{"compound": "BaLu4O8Pb", "space_group": "Amm2, #38", "system": "biaxially strained by -1.5% in the (001) plane", "method": "r²SCAN", "remark": "without LO-TO splitting", "highest phonon wavenumber at q = 0 (without LO–TO splitting) [1/cm]": 601}
{"compound": "Lu4P3Sb", "space_group": "Cmmm", "method": "r²SCAN", "remark": "without LO-TO splitting", "highest phonon wavenumber at q = 0 (without LO–TO splitting) [1/cm]": 309}
{"compound": "Cu2I4Zn", "space_group": "I-42m, #121", "method": "GFN1-xTB (tight binding)", "remark": "without LO-TO splitting", "highest phonon wavenumber at q = 0 (without LO–TO splitting) [1/cm]": 188}
{"compound": "AgNb8", "space_group": "I4/mmm, #139", "method": "r²SCAN", "remark": "without LO-TO splitting", "highest phonon wavenumber at q = 0 (without LO–TO splitting) [1/cm]": 226}
{"compound": "N", "space_group": "C2/c, #15", "system": "at a pressure of 8 GPa", "method": "PBEsol+D3(BJ)", "remark": "without LO-TO splitting", "highest phonon wavenumber at q = 0 (without LO–TO splitting) [1/cm]": 2445, "observed": "N2 (Pa-3) at ambient pressure: highest zone-centre phonon 2328 cm⁻¹ (Raman)"}
{"compound": "BiO2Y2", "space_group": "I4/mmm, #139", "system": "+3% axial strain in the [100] direction", "method": "PET-OMat-S (machine-learned potential)", "remark": "without LO-TO splitting", "highest phonon wavenumber at q = 0 (without LO–TO splitting) [1/cm]": 514}
{"compound": "Hf4PtCu", "space_group": "P4/mmm", "method": "SevenNet-0 (machine-learned potential)", "remark": "without LO-TO splitting", "highest phonon wavenumber at q = 0 (without LO–TO splitting) [1/cm]": 141}
{"compound": "Al3As3Ga2Sb2", "space_group": "Cm, #8", "system": "biaxially strained by +1% in the (001) plane", "method": "PET-OMAD-S (machine-learned potential)", "remark": "without LO-TO splitting", "highest phonon wavenumber at q = 0 (without LO–TO splitting) [1/cm]": 339}
{"compound": "GaAlB2N4", "space_group": "R3m", "system": "+1% biaxial strain in the (0001) plane", "method": "GGA-PBEsol", "remark": "without LO-TO splitting", "highest phonon wavenumber at q = 0 (without LO–TO splitting) [1/cm]": 1141}
{"compound": "AsNbP", "space_group": "C2/m, #12", "method": "GGA-PBEsol", "remark": "without LO-TO splitting", "highest phonon wavenumber at q = 0 (without LO–TO splitting) [1/cm]": 376}
{"compound": "AlN7Sc6", "space_group": "Immm, #71", "system": "biaxially strained by -1.6% in the (001) plane", "method": "HSE", "remark": "without LO-TO splitting", "highest phonon wavenumber at q = 0 (without LO–TO splitting) [1/cm]": 748}
{"compound": "InP", "space_group": "I4/m, #87", "system": "at a pressure of 2 GPa", "method": "GGA-PBEsol", "remark": "without LO-TO splitting", "highest phonon wavenumber at q = 0 (without LO–TO splitting) [1/cm]": 366, "observed": "InP (zinc blende, F-43m) at ambient pressure: highest zone-centre phonon 305 cm⁻¹ (single crystal, 300 K, Raman scattering)"}
{"compound": "Sn3Se4Te2", "space_group": "P-3m1", "method": "rVV10", "remark": "without LO-TO splitting", "highest phonon wavenumber at q = 0 (without LO–TO splitting) [1/cm]": 208}
{"compound": "Pb2Sn2Te5Zn", "space_group": "P3m1, #156", "method": "r²SCAN", "remark": "without LO-TO splitting", "highest phonon wavenumber at q = 0 (without LO–TO splitting) [1/cm]": 179}
{"compound": "Au2Ca2PSb", "space_group": "P3m1, #156", "system": "at a pressure of 3 GPa", "method": "SevenNet-l3i5 (machine-learned potential)", "remark": "without LO-TO splitting", "highest phonon wavenumber at q = 0 (without LO–TO splitting) [1/cm]": 197}
{"compound": "AgCaCuSi2", "space_group": "I-4m2, #119", "system": "at a pressure of 6 GPa", "method": "HISS", "remark": "without LO-TO splitting", "highest phonon wavenumber at q = 0 (without LO–TO splitting) [1/cm]": 494}
{"compound": "CdZn2S2Se", "space_group": "C222", "system": "+0.5% biaxial strain in the (001) plane", "method": "GGA-PBEsol", "remark": "without LO-TO splitting", "highest phonon wavenumber at q = 0 (without LO–TO splitting) [1/cm]": 308}
{"compound": "Au2Ga2Sn", "space_group": "P-3m1, #164", "method": "GGA-PBEsol", "remark": "without LO-TO splitting", "highest phonon wavenumber at q = 0 (without LO–TO splitting) [1/cm]": 162}
{"compound": "Co4PtNi", "space_group": "P6/mmm", "system": "at 9 GPa", "method": "GGA-PBEsol", "remark": "without LO-TO splitting", "highest phonon wavenumber at q = 0 (without LO–TO splitting) [1/cm]": 316}
{"compound": "Cu2SnTe3", "space_group": "Imm2", "method": "r²SCAN", "remark": "without LO-TO splitting", "highest phonon wavenumber at q = 0 (without LO–TO splitting) [1/cm]": 185}
{"compound": "S2Se3Zn5", "space_group": "R3m, #160", "method": "GGA-PBEsol", "remark": "without LO-TO splitting", "highest phonon wavenumber at q = 0 (without LO–TO splitting) [1/cm]": 327}
{"compound": "C2CuGaNb4", "space_group": "P-6m2, #187", "method": "SevenNet-0 (machine-learned potential)", "remark": "without LO-TO splitting", "highest phonon wavenumber at q = 0 (without LO–TO splitting) [1/cm]": 595}
{"compound": "Au4Ga3Hf4In", "space_group": "P-43m, #215", "method": "HSE", "remark": "without LO-TO splitting", "highest phonon wavenumber at q = 0 (without LO–TO splitting) [1/cm]": 193}
{"compound": "SnGeSi6", "space_group": "Pm", "method": "CHGNet 0.3.0 (machine-learned potential)", "remark": "without LO-TO splitting", "highest phonon wavenumber at q = 0 (without LO–TO splitting) [1/cm]": 386}